At the HSE06 level, La4Ti5Te3O24 (space group P1) shows a calculated smallest direct band-gap energy Eg,dir of 3.33 eV.
According to r2SCAN+rVV10, Na3AsS4 (space group I-43m) (no spin) has a calculated smallest direct band-gap energy Eg,dir of 1.87 eV.
According to HSE06, calcite-type GaBO3 has a calculated smallest direct band-gap energy Eg,dir of 6.36 eV.
At the HSEsol level, MgZrMo3O12 (space group Pna21) shows a calculated smallest direct band-gap energy Eg,dir of 5.09 eV, a ρ_calc of 3.28 g/cm3 and an E_compound − E_competing phases of -10 meV per atom.
In the lab, InAs (F-43m) shows a band gap of 0.36 eV and a density of 5.67 g/cm³. According to HSE06, InAs has a calculated smallest direct band-gap energy Eg,dir of 0.35 eV, a ρ_calc of 5.53 g/cm3 and an E_compound − E_competing phases of -290 meV per atom.
According to HSE06, In4SnSe8 (space group P-4) has a calculated smallest direct band-gap energy Eg,dir of 1.56 eV and a calculated band gap with SOC of 1.45 eV.
According to HSE06, Cu2Ga2Te3Se (space group C2) has a calculated smallest direct band-gap energy Eg,dir of 1.28 eV and a calculated band gap with SOC of 1.09 eV.
Experimentally, InSe (R3m) has a smallest direct gap of 1.35 eV (rhombohedral) and a band gap of 1.26 eV (γ, single crystal, 300 K, direct). According to HSE06, gamma-InSe (space group R3m) has a calculated smallest direct band-gap energy Eg,dir of 1.15 eV and a calculated band gap with SOC of 1.12 eV.
At the HSE06 level, NaSr3TaO6 (space group R-3c) shows a calculated smallest direct band-gap energy Eg,dir of 5.47 eV.
At the HSE06 level, Y2Ge2O7 (space group P41212) shows a calculated smallest direct band-gap energy Eg,dir of 5.77 eV and a calculated band gap with SOC of 5.77 eV.
According to HSE06, Bi14PdBr16 (space group P-1) has a calculated smallest direct band-gap energy Eg,dir of 1.55 eV and a calculated band gap with SOC of 1.13 eV.
At the HSE06 level, CuMg2GaS4 (space group Pmn21) shows a calculated smallest direct band-gap energy Eg,dir of 3.08 eV and a calculated band gap with SOC of 3.07 eV.
According to HSE06, Cs2LiScCl6 (space group Fm-3m) has a calculated smallest direct band-gap energy Eg,dir of 5.38 eV.
According to HSE06, CuIn3P2Te2 (space group P-4m2) has a calculated smallest direct band-gap energy Eg,dir of 0.76 eV and a calculated band gap with SOC of 0.59 eV.
According to HSE06, α-quartz-type BeF2 has a calculated smallest direct band-gap energy Eg,dir of 11.05 eV.
At the r2SCAN+rVV10 level, alpha-GeTe (space group R3m) shows a calculated smallest direct band-gap energy Eg,dir of 0.71 eV.
As measured, TeO3 (R-3c) has a band gap of 3.25 eV (VF3-type rhombohedral (phase I, beta-TeO3), powder). At the HSE06 level, TeO3 (space group R-3c) shows a calculated smallest direct band-gap energy Eg,dir of 3.02 eV and a calculated band gap with SOC of 3.01 eV.
According to HSE06, BaPb(BO3)2 (space group R-3) has a calculated smallest direct band-gap energy Eg,dir of 4.23 eV, a calculated band gap with SOC of 3.71 eV, a ρ_calc of 5.63 g/cm3 and an E_compound − E_competing phases of -4 meV per atom.
According to HSE06, Au2SnO3 (space group P212121) has a calculated smallest direct band-gap energy Eg,dir of 1.02 eV.
At the HSE06 level, Ca2Sb2S5 (space group P21/c) shows a calculated smallest direct band-gap energy Eg,dir of 2.14 eV.
According to HSE06, FeIrO4 (space group I41md) has a calculated smallest direct band-gap energy Eg,dir of 0.71 eV.
At the HSE06 level, MgCdSeS (space group Pca21) shows a calculated smallest direct band-gap energy Eg,dir of 2.78 eV, a ρ_calc of 4.01 g/cm3 and an E_compound − E_competing phases of 33 meV per atom.
At the HSE06 level, ErSeI (space group Pmmn) (remark: 4f levels left out) shows a calculated smallest direct band-gap energy Eg,dir of 3.06 eV.
At the HSE06 level, FeGa2F9 (space group P-3m1) shows a calculated smallest direct band-gap energy Eg,dir of 5.38 eV and a calculated band gap with SOC of 5.36 eV.